WSeTe in P-3m1, nanosheet, number of layers: 3
functional: LDA (VWN)
calculated smallest direct gap: 1.321 eV

BiSbTe₃ in R3m, nanosheet, number of layers: 2
functional: PBE+D3
calculated smallest direct gap: 0.513 eV

Sr₂ZrTiO₆(100) slab in I4/m, thickness t = 5.6 Å
functional: GGA-PBEsol
calculated smallest direct gap: 3.637 eV

ferroelectric LiNbO₃ in R3c
functional: HSE06@PBE
calculated smallest direct gap: 5.507 eV
experiment: smallest direct gap 3.8 eV (single crystal, optical absorption)

tetragonal LaVO4 in I41/amd, (110) surface, 5.3 Å film
functional: HSE
calculated smallest direct gap: 4.885 eV

GaAl₄P₄As in R3m
functional: DFT-LDA
calculated smallest direct gap: 1.696 eV

Al₂NP(11-20) slab in R3m, thickness t = 10.3 Å
functional: HSE06+D3(BJ)
calculated smallest direct gap: 1.622 eV

As₂O₃ in Fdd2, nanosheet, 1-layer
functional: PBE+D3(BJ)
calculated smallest direct gap: 4.285 eV
experiment: bulk As2O3 (monoclinic, P21/c): band gap 4.0 eV

ordered MoS₁.₅Se₀.₅ in P2/m, nanosheet, 1-layer
functional: PBE+D3(BJ)
calculated smallest direct gap: 1.700 eV

Y2ScGaN4 in R3m, (11-20) surface, 4.9 Å film
functional: GGA-PBE
calculated smallest direct gap: 0.937 eV

HfGeO₄(100) slab in I-4m2, thickness t = 3.9 Å
functional: HSE06@PBE
calculated smallest direct gap: 4.922 eV

SnSb₂Se₂Te₂ in R3m, nanosheet, 1-layer
functional: HSE
calculated smallest direct gap: 0.617 eV

zinc-blende CdSe(110) slab in F-43m, thickness t = 12.9 Å
functional: PBE+D4
calculated smallest direct gap: 1.203 eV
experiment: bulk CdSe (zincblende, F-43m): band gap 1.7 eV (300 K)

hafnon (HfSiO₄), (110) slab, thickness t = 7.0 Å
functional: r²SCAN
calculated smallest direct gap: 4.867 eV

BiInSe₂Te in R3m, nanosheet, number of layers: 2
functional: PBE+D3(BJ)
calculated smallest direct gap: 1.084 eV

cinnabar HgTe
functional: HSE06@PBE
calculated smallest direct gap: 1.023 eV
experiment: HgTe (F-43m): band gap 0 eV (a semimetal, at an unstated temperature)

B4 ZnO(10-10) slab, thickness t = 8.4 Å
functional: GGA-PBEsol
calculated smallest direct gap: 0.989 eV
experiment: bulk ZnO (P63mc): band gap 3.2 eV (bulk)

CsICl₂(10-10) slab in R-3m, thickness t = 7.2 Å
functional: HSE06@PBE
calculated smallest direct gap: 3.351 eV

YSc₅N₆ in C2/m
functional: GGA-PBE
remark: doubtful: the gap is so narrow that the bands may be crossed or inverted
calculated smallest direct gap: 0.341 eV

cubic SrF₂(110) slab in Fm-3m, thickness t = 8.2 Å
functional: HSE06@PBE
calculated smallest direct gap: 7.498 eV

HgZnSe2 in P3m1, (11-20) surface, 6.2 Å film
functional: GGA-PBEsol
calculated smallest direct gap: 1.501 eV

zircon-type LuPO₄(110) slab in I4₁/amd, thickness t = 9.6 Å
functional: HSE06@PBE
calculated smallest direct gap: 6.479 eV
experiment: bulk LuPO4 (I41/amd): optical gap 8.6 eV (host exciton creation energy)

GeSb₂Se₄ in R3m
functional: HSEsol
calculated smallest direct gap: 0.393 eV

MgCdZnTe₃(10-10) slab in P6₃mc, thickness t = 3.9 Å
functional: GGA-PBEsol
calculated smallest direct gap: 2.021 eV

ferroelectric LiTaO₃(11-20) slab in R3c, thickness t = 10.3 Å
functional: DFT-LDA
calculated smallest direct gap: 3.306 eV
experiment: bulk LiTaO3 (R3c): smallest direct gap 4.9 eV (298 K)

HInO₂(100) slab in Pmn2₁, thickness t = 4.9 Å
functional: HSE06@PBE
calculated smallest direct gap: 3.144 eV
experiment: HInO2 (Pmn21): optical gap 3.7 eV (at an unstated temperature, by diffuse reflectance, on a powder)

CdMgSSe(11-20) slab in R3m, thickness t = 6.3 Å
functional: HSE06@PBE
calculated smallest direct gap: 3.063 eV

C₂Si(11-20) slab in P3m1, thickness t = 5.9 Å
functional: HSE03
calculated smallest direct gap: 0.953 eV

ordered ZnSe₀.₂Te₀.₈(100) slab in I-4, thickness t = 18.9 Å
functional: HSE06@PBE
calculated smallest direct gap: 2.016 eV

Sn₃Ge₅S₃Se₅ in Pm
functional: HSE06@PBE
calculated smallest direct gap: 1.098 eV

BN in F-43m
functional: GGA-PBEsol
calculated smallest direct gap: 8.742 eV
experiment: BN (hexagonal (layered), P63/mmc): smallest direct gap 6.42 eV (film, 300 K, photocurrent excitation spectroscopy)

NaYF4 in R-3m, (11-20) surface, 3.9 Å film
functional: PBE0@PBE
calculated smallest direct gap: 9.494 eV